First-principles data

scheelite-type CaMoO4 (I4_1/a, no. 88)
functional: r²SCAN0
lattice parameter a: 5.203 Å
c lattice constant: 11.332 Å
experimental value: a = 5.226, c = 11.43 Å (scheelite, 298 K, X-ray diffraction)

LuSi (Cmcm, no. 63)
functional: r²SCANh
lattice parameter a: 4.137 Å
lattice parameter b: 10.245 Å
c lattice constant: 3.755 Å
experimental value: a = 4.15, c = 3.75 Å (on the paper's own axes)

orthorhombic ZnSiN2 (Pna21)
functional: r²SCAN-L
lattice parameter a: 5.237 Å
lattice parameter b: 6.265 Å
c lattice constant: 5.034 Å
experimental value: a = 5.246, b = 6.28, c = 5.022 Å (powder XRD, on the paper's own axes)

Cs2HgSn3Se8 (P2_12_12_1, no. 19)
functional: HSE06
lattice parameter a: 8.111 Å
lattice parameter b: 13.621 Å
c lattice constant: 18.808 Å
experimental value: a = 7.92, b = 12.666, c = 18.538 Å (293 K, diffraction, on the paper's own axes)

TlAgTe2 (I-4m2, no. 119)
functional: PBEsol
lattice parameter a: 3.443 Å
c lattice constant: 18.872 Å
experimental value: a = 3.92, c = 15.22 Å (298 K)

Ag2CrO4 (Pnma)
functional: PBEsol
lattice parameter a: 9.916 Å
lattice parameter b: 6.873 Å
c lattice constant: 5.483 Å
experimental value: a = 10.063, b = 7.029, c = 5.54 Å (diffraction, on the paper's own axes)

LaB4 (P4/mbm)
functional: AM05
lattice parameter a: 7.260 Å
c lattice constant: 4.147 Å
experimental value: a = 7.324, c = 4.181 Å (UB4 type, powder, 298 K, X-ray diffraction)

CoTiO3 (R-3, no. 148)
functional: RPBE
lattice parameter a: 5.117 Å
c lattice constant: 14.163 Å
experimental value: a = 5.064, c = 13.908 Å (ilmenite, 150 K, neutron powder diffraction)

Zr5Sn3 (P6_3/mcm, no. 193)
functional: r2SCAN
lattice parameter a: 8.521 Å
c lattice constant: 5.795 Å
experimental value: a = 8.461, c = 5.777 Å (hexagonal Mn5Si3-type, powder XRD Rietveld refinement)

CrB-type NbB (Cmcm)
functional: B3LYP
lattice parameter a: 3.317 Å
lattice parameter b: 8.785 Å
c lattice constant: 3.176 Å
experimental value: a = 3.296, b = 8.722, c = 3.165 Å (polycrystal, 295 K, powder X-ray diffraction, on the paper's own axes)

fluorite EuF2
functional: r²SCANh
lattice parameter a: 5.813 Å
experimental value: a = 5.796 Å (fluorite type)

AuBe5-type ZrNi5 (F-43m, no. 216)
functional: OFR2
lattice parameter a: 6.616 Å
experimental value: a = 6.72 Å

BeAl6O10 (P2_1/c, no. 14)
functional: B3LYP
lattice parameter a: 8.964 Å
lattice parameter b: 13.891 Å
c lattice constant: 9.598 Å
∠(a, c): 90.02 deg

defect chalcopyrite HgIn2Te4
functional: B3LYP
lattice parameter a: 6.528 Å
c lattice constant: 12.852 Å
experimental value: a = 6.21 Å (tetragonal, chalcopyrite type)

wolframite NiWO4
functional: r2SCAN
lattice parameter a: 4.583 Å
lattice parameter b: 5.661 Å
c lattice constant: 4.903 Å
∠(a, c): 89.84 deg
experimental value: a = 4.599, b = 5.664 Å (monoclinic wolframite, 300 K, powder XRD, on the paper's own axes)

stannite Cu2ZnGeSe4 (I-42m, no. 121)
functional: optB88-vdW
lattice parameter a: 5.649 Å
c lattice constant: 11.322 Å
experimental value: a = 5.622, c = 11.06 Å (stannite, 300 K)

fcc Ag
functional: r2SCAN
lattice parameter a: 4.106 Å
experimental value: a = 4.08 Å

rocksalt TmAs
functional: optB88-vdW
lattice parameter a: 5.725 Å
experimental value: a = 5.711 Å (NaCl type)

Rb3Ti3O(PO4)3(P2O7) (Pca2_1, no. 29)
functional: LDA
lattice parameter a: 18.077 Å
lattice parameter b: 6.258 Å
c lattice constant: 14.658 Å
experimental value: a = 18.297, b = 6.304, c = 14.794 Å (orthorhombic, single crystal, 296.15 K, single-crystal XRD, on the paper's own axes)

β-GaS (P6_3/mmc, no. 194)
functional: vdW-DF2
lattice parameter a: 3.750 Å
c lattice constant: 16.019 Å
experimental value: a = 3.57, c = 15.4 Å (hexagonal)

ErFeO3 orthoferrite
functional: r²SCAN+rVV10
lattice parameter a: 5.565 Å
lattice parameter b: 7.525 Å
c lattice constant: 5.194 Å
experimental value: a = 5.252, b = 5.576, c = 7.579 Å (orthorhombic distorted perovskite, Pbnm setting, diffraction, on the paper's own axes)

Rb3Ta2AsS11 (Cc)
functional: PBEsol
lattice parameter a: 14.397 Å
lattice parameter b: 12.956 Å
c lattice constant: 9.497 Å
∠(a, c): 98.46 deg

sulvanite Cu3VS4 (P-43m)
functional: r²SCAN+D3
lattice parameter a: 5.325 Å
experimental value: a = 5.38 Å (H2_4, diffraction)

LiOH (P4/nmm, no. 129)
functional: vdW-DF3-opt2
lattice parameter a: 3.518 Å
c lattice constant: 4.273 Å
experimental value: a = 3.56, c = 4.34 Å (tetragonal)

Pb2MnO4 (P-42_1c, no. 114)
functional: vdW-DF-cx
lattice parameter a: 12.746 Å
c lattice constant: 5.130 Å
experimental value: a = 12.773, c = 5.142 Å (diffraction)

face-centered cubic Pd
functional: HSEsol
lattice parameter a: 3.868 Å
experimental value: a = 3.89 Å (fcc)

Bi2MnTe4 (R-3m, no. 166)
functional: revPBE
remark: it relaxed far from the starting structure
lattice parameter a: 4.384 Å
c lattice constant: 52.080 Å
experimental value: a = 4.334, c = 40.91 Å (diffraction)

terbium iron garnet (Tb3Fe5O12)
functional: B3LYP
lattice parameter a: 12.505 Å
experimental value: a = 12.436 Å (garnet, 298 K)

fluorite-type LaH2 (Fm-3m)
functional: PBE
lattice parameter a: 5.659 Å
experimental value: a = 5.667 Å (fluorite, X-ray diffraction)

RbAuI3 (C2/m, no. 12)
functional: r²SCAN0
lattice parameter a: 13.254 Å
lattice parameter b: 7.899 Å
c lattice constant: 9.175 Å
∠(a, c): 116.90 deg
experimental value: a = 13.447, b = 7.873, c = 8.767 Å (single crystal, 200 K, single-crystal X-ray diffraction, on the paper's own axes)

Ba2V4Te3O18 (C2/c)
functional: PBE+U
lattice parameter a: 20.469 Å
lattice parameter b: 5.785 Å
c lattice constant: 14.902 Å
∠(a, c): 99.23 deg

cubic LuH2
functional: rev-vdW-DF2
lattice parameter a: 4.994 Å
experimental value: a = 5.033 Å (fluorite type)